Calculated properties

## BaLu2NiO5 (#71)
DFT-HSE06 results
calculated band gap E_g: 3.67 eV

## CeWO3N (#9)
r²SCAN+rVV10 results
calculated density: 7.73 g/cm3
energy relative to the most stable decomposition products: 61 meV/atom
cohesive energy (E_coh): 6.88 eV per atom

## LiCa2Pt3 (#166)
rev-vdW-DF2 results
magnetic moment per atom: 0.00 μB per atom

## Sc3OsC4 (#71)
DFT-PBE results
formation enthalpy: -0.44 eV per atom

## NaRh2GaP (#107)
PBEsol, at 300 K with vibrations results
PBEsol volume at 300 K including vibrational effects: 16.46 Å³/atom

## K2TeI6 (#225)
DFT-r2SCAN results
calculated density: 4.00 g/cm3
energy relative to the most stable decomposition products: 37 meV/atom
cohesive energy (E_coh): 2.11 eV per atom

## LiMgGaF6 (#163)
DFT-PBE results
calculated minimum direct energy gap: 6.02 eV

## LaGeTe (#62)
DFT-PBE results
calculated density: 6.33 g/cm3
energy relative to the most stable decomposition products: 107 meV/atom
cohesive energy (E_coh): 4.48 eV per atom
Fermi-level density of states: 0.32 per eV per atom

## ZnAl2Te4 (#121)
r²SCAN+rVV10 results
calculated density: 4.81 g/cm3
energy relative to the most stable decomposition products: 100 meV/atom
cohesive energy (E_coh): 3.19 eV per atom
expt.: ZnAl2Te4 (defect chalcopyrite, I-4): density 4.95 g/cm³ (structure assignment uncertain)

## SrRh2BeSi (#107)
DFT-r2SCAN results
shear modulus G: 53 GPa
Young's modulus E: 127 GPa

## CuCoMnO4 (Imma)
DFT-r2SCAN results
max. atomic moment: 2.69 μB
volume magnetization μ_0M: 0.52 T
min(E_non-FM) − E_FM: 3 meV per magnetic atom

## NaGaO2 (#33)
r²SCANh results
magnetic moment per atom: 0.00 μB per atom

## Li2CO3 (Cm)
DFT-r2SCAN results
formation enthalpy: -2.00 eV per atom
expt.: Li2CO3 (C2/c): formation enthalpy -1200 kJ/mol, or -2.1 eV/atom (thermochemical compilation)

## LiFeO2 (P4/mmm)
r²SCAN+U results
max. atomic moment: 3.85 μB
volume magnetization μ_0M: 0.00 T
min(E_non-FM) − E_FM: -252 meV per magnetic atom
expt.: LiFeO2 (tetragonal, I41/amd): ordered moment 4.5 μB (for Fe, 77 K)

## KNiCoF6 (#129)
r²SCAN+U results
max. atomic moment: 3.07 μB
volume magnetization μ_0M: 0.00 T
min(E_non-FM) − E_FM: -133 meV per magnetic atom

## Rb2UF6 (#63)
DFT-r2SCAN results
magnetic moment per atom: 0.00 μB per atom

## Ag2MnF6 (#136)
r²SCAN+U results
calculated density: 4.86 g/cm3
energy relative to the most stable decomposition products: -12 meV/atom

## RbPb2Ta3O10 (#38)
DFT-r2SCAN results
atomic volume: 15.0 Å³/atom

## NbS (#62)
DFT-PBE results
magnetic moment per atom: 0.00 μB per atom

## Mn3V2O8 (R-3m)
r²SCAN+U results
atomic volume: 11.9 Å³/atom
expt.: Mn3V2O8 (Cmce): volume 11.96 Å³/atom (153 K, diffraction)

## CsFeSe2 (#46)
DFT-r2SCAN results
atomic volume: 32.3 Å³/atom

## Li3Nd2ErSe2S4 (#164)
DFT-r2SCAN results
formation enthalpy: -2.01 eV per atom

## Ba4NiSbO8 (Cmmm)
r²SCAN+U results
calculated minimum direct energy gap: 0.84 eV

## Co7Ni3Ga4 (#146), j: 0.0, double counting: fixed, kelvin: 600
PBEsol+DMFT at 600 K with J = 0 eV and a fixed double counting, paramagnetic results
DMFT-calculated electronic gap of the paramagnet: 0.0 eV
effective mass enhancement from dynamical mean-field theory: 1.7
electronic specific heat coefficient γ per formula unit from dynamical mean-field theory: 91.1 mJ/(mol K²)
largest persistent on-site moment along one axis in the paramagnetic DMFT solution: 0.3 μB
largest unscreened (instantaneous) local moment along one axis within DMFT: 1.29 μB